Task: estimate the CHGNet 0.3.0 (machine-learned potential) result for Na2InBiI6 (R3) (-0.5% biaxial strain in the (0001) plane).
Answer: E(ε) − E(0) 0.046 meV per atom and mean biaxial stress (tension positive) -0.033 GPa

Task: estimate the HISS result for ScMnH$_5$ (#15) (remark: doubtful: the run may have ended in a false, metastable or unconverged electronic or spin state).
Answer: density of states within about 0.4 eV of the Fermi energy 0.090 states/eV per atom

Q: What does AM05 give for CaTi$_2$O$_4$ (#63)?
A: The density of states within about 0.4 eV of the Fermi energy is 0.437 states/eV per atom.

Task: estimate the DFT (LDA) result for Ga$_2$TaPO$_8$ (#65) (at 6 GPa).
Answer: calculated E$_g$ (direct) 1.413 eV

Task: estimate the r2SCAN+rVV10 result for ScCoGeC (#26).
Answer: formation energy per atom -0.04 eV per atom

Q: What does DFT (r2SCAN) give for Y3PSb2 (P-3m1) (+1.5% biaxial strain in the (0001) plane, other dimensions held)?
A: The average nearest-neighbor distance ⟨d$_{NN}$⟩ is 3.014 angstrom, the minimum distance from P to its nearest neighbors is 2.933 angstrom and the largest P–ligand distance in the first coordination shell is 2.933 angstrom.

Task: estimate the DFT (LDA) result for BTe (Fmm2).
Answer: calculated E$_g$ (direct) 2.276 eV

Q: What does DFT (PBEsol) give for ReNiSn (#215) (at 20 GPa)?
A: The V/N is 15.1 A^3/atom.

Task: estimate the DD-r2SCANH result for zinc metavanadate (ZnV$_2$O$_6$) (#5) (-2% uniaxial strain along [100]).
Answer: calculated bandgap energy 4.66 eV
In experiments on ZnV2O6 (C2), the optical gap is 2.09 eV (from a Tauc plot for an indirect gap, at an unstated temperature, by diffuse reflectance, on a powder).

Task: estimate the hybrid DFT (HSE06) result for Mn$_6$FeGaO$_2$ (#225) (remark: doubtful: it includes the strain energy of another functional's geometry).
Answer: formation energy per atom -0.38 eV per atom

Q: What does SCAN give for YVO4 (I41/amd) (-1% biaxial strain in the (100) plane)?
A: The average electron effective mass is 1.14 m0.

Task: estimate the DFT (LDA) result for MgTiCdGa (#47) (-1.5% biaxial strain in the (010) plane).
Answer: V/N 16.6 A^3/atom

Q: What does PBEsol+DMFT give for PbCaFeN2 (C2/m)?
A: The calculated bandgap energy is 0.00 eV.

Q: What does WC give for TaVO$_5$ (#26)?
A: The calculated bandgap energy is 1.73 eV.

Task: estimate the DFT (LDA) result for Ga$_6$O (#166) (remark: doubtful: it includes the strain energy of another functional's geometry).
Answer: formation energy per atom -0.37 eV per atom

Task: estimate the hybrid DFT (HSE06) result for AgCd$_2$GaO$_4$ (#5).
Answer: strong optical absorption onset E$_{onset}$ at 10 μm⁻¹ 1.449 eV, power reflection coefficient at 589 nm 14.96 %, n(589 nm) 2.103, extinction coefficient k at 589 nm 0.512, n(193 nm) 1.922 and extinction coefficient k at 193 nm 0.551